Ag/MgS(2 ML)/InP(110)
functional: PBEsol line-up and work functions (HSE06 valence edge cancels)
S parameter for Fermi-level pinning: 0.43

CF3PH2 on a Ge–Ge dimer of Si(100) at −2% strain
functional: PySCF (PBE-D3)
binding energy of the molecularly adsorbed state: 0.745 eV
H-transfer barrier: 0.469 eV
binding energy of the dissociated state: 1.98 eV
energy released on dissociation: 1.24 eV

annealed Si (top layer: 20 nm, P 1×10²¹/cm³, substrate: B 1×10¹⁷/cm³, anneal: 1250 °C, 0.008 s)
functional: r2SCAN solubility by mass action in a pair-diffusion simulation
active surface doping concentration: 33.8 10¹⁹ cm⁻³

CdPb2I6 [P-31m, trigonal]
functional: DD-r2SCANH with spin-orbit coupling
calculated band gap E_g: 3.09 eV

SrRaNa2As2 [P4/nmm, tetragonal], (0 0 1)-oriented surface
functional: r2SCAN+rVV10
ionization potential (same functional as the slab calculation): 1.77 eV
EA (slab functional): 1.04 eV

scheelite-type calcium tungstate
functional: GGA-PBE
ρ_calc: 5.90 g cm⁻³
energy relative to competing phases: -123 meV/atom
E_coh: 6.46 eV atom⁻¹
expt.: density = 6.06 g/cm³ (phosphor)

Be2PtNi2 [P4/nmm, tetragonal], no spin
functional: GGA-PBE
enthalpy of formation: -0.42 eV atom⁻¹

Hf2N2IBr [P2_1/m, monoclinic], (0 0 1)-oriented surface
functional: r2SCAN+D4
ionization energy: 5.80 eV

Ge4TeS3 [R3]
functional: HSE
calculated band gap E_g: 1.11 eV

Hf11GaN12 [Amm2, orthorhombic]
functional: r²SCAN
enthalpy of formation: -1.75 eV atom⁻¹

NaB5C [P4mm]
functional: r²SCAN
enthalpy of formation: -0.18 eV atom⁻¹

LaSrGe [Pnma, orthorhombic]
functional: r²SCAN
remark: the magnetic order is undecided
magnetization M: 0.12 μB/atom

MgBeTe2 [I-42d]
functional: r2SCAN+rVV10
V/N: 27.5 Å³/atom

SnZnNi3Tb [R3m, rhombohedral]
functional: GGA-PBEsol
ρ_calc: 9.78 g cm⁻³
electronic DOS g(E_F): 0.80 per eV per atom

AlNaCs2Cl6 [Fm-3m, cubic]
functional: HSE
calculated band gap E_g: 5.59 eV

SnRbBr2Cl [Pnma, orthorhombic]
functional: r2SCAN+rVV10
V/N: 32.3 Å³/atom

Cu2Si2S5 [C2, monoclinic], S-site P (PS)
functional: the study of a defect in HSE06 (on r2SCAN+rVV10's structures)
acceptor transition level of the defect above the valence band maximum (HSE06): 0.79 eV
deepest defect transition level measured from the nearer of the VBM and CBM (HSE06): 0.79 eV

LiPaN2 [Fm-3m]
functional: HSE
calculated band gap E_g: 2.70 eV

Au5Ca [F-43m, cubic]
functional: r2SCAN+rVV10
magnetization M: 0.00 μB/atom

strontium peroxide [I4/mmm, tetragonal], compare: structure
functional: LDA
LDA equilibrium volume: 13.01 Å³/atom
energy of formation ΔE_f (DFT-LDA): -2.256 eV atom⁻¹
expt.: volume = 13.76 Å³/atom (diffraction), formation enthalpy = -153.6 kcal/mol (298 K)

structure with chemical formula SiHFClI
functional: r2SCAN-D4
lattice energy (U): 44.2 kJ mol⁻¹
volume per mole: 74.5 cm³/mol
mass density (ρ): 2.83 g cm⁻³

as-grown Ge:Ga (Ga concentration 10^19.75 cm⁻³, growth at 900 °C)
functional: VASP (PBEsol with hybrid band edges)
log10 hole carrier concentration (cm-3): 19.75
log10 of the number of compensating elementary charges per cm³: 12.35
common logarithm of the solubility per cubic centimeter: 20.67
thermodynamic supersaturation: -0.597 eV

Ir2OsNi [I-4m2, tetragonal]
functional: r²SCAN
V/N: 13.4 Å³/atom

Zr2N2Se [P63/mmc], (10-10) surface
functional: r2SCAN+rVV10
ionization energy: 5.57 eV